Calculations on BaIrGe in P4/nmm (-1.5% biaxial strain in the (001) plane) with PBEsol yield a length of lattice vector a of 4.118 Å, a c-axis lattice parameter of 9.671 Å, a D_calc of 8.145 g/cm^3, a mean NN distance of 2.730 Å, a smallest first-neighbour distance of germanium of 2.457 Å and a d_max from Ge to its first coordination shell of 2.457 Å.
Calculations on BiAgOSe in P4/nmm with r2SCAN+D3(BJ) yield a length of lattice vector a of 3.973 Å, a c-axis lattice parameter of 9.478 Å, a D_calc of 9.144 g/cm^3 and a mean NN distance of 2.550 Å.
With r2SCAN+D3(BJ), we obtain for ZrHf4S9Te in P3m1 (-1.5% [11-20] uniaxial strain) a length of lattice vector a of 3.659 Å, a c-axis lattice parameter of 29.98 Å, a D_calc of 5.887 g/cm^3, a mean NN distance of 2.558 Å, a smallest first-neighbour distance of tellurium of 2.862 Å and a d_max from Te to its first coordination shell of 2.872 Å.
With r2SCAN, we obtain for RhSrNaF6 in P312 a length of lattice vector a of 5.508 Å, a c-axis lattice parameter of 5.163 Å, a D_calc of 4.009 g/cm^3 and a mean NN distance of 2.065 Å.
With r2SCAN, we obtain for PdPbF6 in R-3 (remark: doubtful: two programs disagree under PBEsol) a length of lattice vector a of 5.310 Å.
Calculations on FeTiO3 in R3c with PBEsol yield a length of lattice vector a of 5.013 Å, a c-axis lattice parameter of 13.73 Å, a D_calc of 5.057 g/cm^3 and a mean NN distance of 1.926 Å. Experimentally, it has a = 5.124, c = 13.747 Å (LiNbO3-type, hexagonal setting, synchrotron powder XRD) and a density of 4.9 g/cm³ (wangdaodeite (LiNbO3 type)).
Calculations on Li2NaAsBr6 in R-3 with r2SCAN yield a length of lattice vector a of 6.743 Å, a c-axis lattice parameter of 20.60 Å, a D_calc of 3.630 g/cm^3 and a mean NN distance of 2.697 Å.
Calculations on ZnBeTe2 in Pmn2_1 (+1.2% [001] uniaxial strain) with r2SCAN yield a length of lattice vector a of 4.139 Å, a unit cell dimension b of 8.307 Å, a c-axis lattice parameter of 5.953 Å, a D_calc of 5.348 g/cm^3, a mean NN distance of 2.497 Å and a smallest first-neighbour distance of beryllium of 2.449 Å.
Calculations on Pt2Mo in Immm (-3% [010] uniaxial strain) with r2SCAN yield a length of lattice vector a of 2.798 Å, a unit cell dimension b of 3.837 Å, a c-axis lattice parameter of 8.388 Å, a D_calc of 17.93 g/cm^3, a mean NN distance of 2.733 Å and a smallest first-neighbour distance of molybdenum of 2.739 Å. In the lab, Pt2Mo (Immm) shows a = 2.748, b = 3.915, c = 8.238 Å (diffraction, on the paper's own axes).
With r2SCAN+D3(BJ), we obtain for ZnN6 in P21/c (+0.75% uniaxial strain along [010]) a length of lattice vector a of 3.439 Å, a unit cell dimension b of 16.22 Å, a c-axis lattice parameter of 7.287 Å, a D_calc of 2.625 g/cm^3, a mean NN distance of 1.278 Å and a smallest first-neighbour distance of zinc of 1.975 Å. As measured, ZnN6 (P21/c) has a = 3.459, b = 16.261 Å (experimental cell quoted from ICSD 430428, on the paper's own axes).
Calculations on BaPb3S4 in Cmmm (-1.6% uniaxial strain along [010]) with r2SCAN yield a length of lattice vector a of 8.633 Å, a unit cell dimension b of 11.97 Å, a c-axis lattice parameter of 4.318 Å, a D_calc of 6.600 g/cm^3, a mean NN distance of 2.981 Å and a smallest first-neighbour distance of lead of 2.941 Å.
With r2SCAN, we obtain for HfNbO4 in I-4m2 (at 8 GPa) a length of lattice vector a of 3.969 Å, a c-axis lattice parameter of 9.910 Å, a D_calc of 7.136 g/cm^3, a mean NN distance of 2.024 Å, a smallest first-neighbour distance of hafnium of 2.030 Å and a d_max from Hf to its first coordination shell of 2.111 Å.
Calculations on SiGe in Imm2 (biaxially strained by -2.4% in the (001) plane) with r2SCAN yield a length of lattice vector a of 3.824 Å, a unit cell dimension b of 6.615 Å, a c-axis lattice parameter of 6.898 Å, a D_calc of 3.833 g/cm^3, a mean NN distance of 2.349 Å and a smallest first-neighbour distance of germanium of 2.355 Å.
With HSE06, we obtain for GaIn2Y2N5 in R-3m (biaxially strained by -0.75% in the (10-10) plane) a length of lattice vector a of 3.341 Å, a c-axis lattice parameter of 39.14 Å, a D_calc of 7.260 g/cm^3, a mean NN distance of 2.294 Å, a smallest first-neighbour distance of nitrogen of 2.210 Å and a d_max from N to its first coordination shell of 2.370 Å.
Calculations on NbCuO3 in C2/m with HSE06 yield a length of lattice vector a of 9.561 Å, a unit cell dimension b of 8.549 Å, a c-axis lattice parameter of 6.877 Å, a D_calc of 4.835 g/cm^3, a mean NN distance of 1.839 Å and a conventional-cell β of 88.11 °. In the lab, NbCuO3 (C2/m) shows a = 9.499, b = 8.439, c = 6.768 Å (powder X-ray diffraction, on the paper's own axes).
With r2SCAN, we obtain for Cu3Au-type NiPt3 a length of lattice vector a of 3.852 Å, a D_calc of 18.70 g/cm^3, a mean NN distance of 2.724 Å and an average distance from Pt to its 12 nearest neighbors of 2.724 Å.
Calculations on In4AlAs3Sb2 in R3m (+1.5% biaxial strain in the (0001) plane) with r2SCAN yield a length of lattice vector a of 4.449 Å, a c-axis lattice parameter of 53.53 Å, a D_calc of 5.181 g/cm^3, a mean NN distance of 2.668 Å, a smallest first-neighbour distance of arsenic of 2.639 Å and a d_max from As to its first coordination shell of 2.697 Å.
Calculations on NbTl2RbSe4 in I-42m (under an applied pressure of 2 GPa) with HSE06 yield a length of lattice vector a of 7.779 Å, a c-axis lattice parameter of 8.099 Å, a D_calc of 6.119 g/cm^3, a mean NN distance of 2.704 Å, a smallest first-neighbour distance of rubidium of 3.391 Å and a d_max from Rb to its first coordination shell of 4.050 Å.
With r2SCAN, we obtain for InRh2CaSi in I4mm (under an applied pressure of 5 GPa) a length of lattice vector a of 4.169 Å, a c-axis lattice parameter of 10.49 Å, a D_calc of 7.083 g/cm^3, a mean NN distance of 2.536 Å and an average distance from the In site to its 5 nearest neighbors of 2.626 Å.
Calculations on Zn2Cd4Se2Te3S in P1 (biaxially strained by +2% in the (100) plane) with HSE06 yield a length of lattice vector a of 6.990 Å, a unit cell dimension b of 7.678 Å, a c-axis lattice parameter of 7.681 Å, a D_calc of 5.335 g/cm^3, a mean NN distance of 2.566 Å and a smallest first-neighbour distance of zinc of 2.394 Å.
Calculations on AuGeAs in C2 with r2SCAN yield a length of lattice vector a of 7.504 Å, a unit cell dimension b of 6.270 Å, a c-axis lattice parameter of 6.340 Å, a D_calc of 8.768 g/cm^3, a mean NN distance of 2.466 Å and an average distance from Ge to its 4 nearest neighbors of 2.477 Å.
Calculations on Rh2Re in Cmcm (biaxially strained by -2% in the (010) plane) with r2SCAN yield a length of lattice vector a of 2.649 Å, a unit cell dimension b of 14.40 Å, a c-axis lattice parameter of 4.254 Å, a D_calc of 16.05 g/cm^3, a mean NN distance of 2.628 Å and a smallest first-neighbour distance of rhenium of 2.639 Å.
With r2SCAN, we obtain for L11 NiCu a length of lattice vector a of 2.481 Å, a c-axis lattice parameter of 12.25 Å, a D_calc of 9.328 g/cm^3 and a mean NN distance of 2.481 Å.
With r2SCAN, we obtain for ZrMgNa2Se4 in P2/m a length of lattice vector a of 6.820 Å, a unit cell dimension b of 3.936 Å, a c-axis lattice parameter of 7.235 Å, a D_calc of 4.298 g/cm^3, a mean NN distance of 2.770 Å and a conventional-cell β of 108.2 °.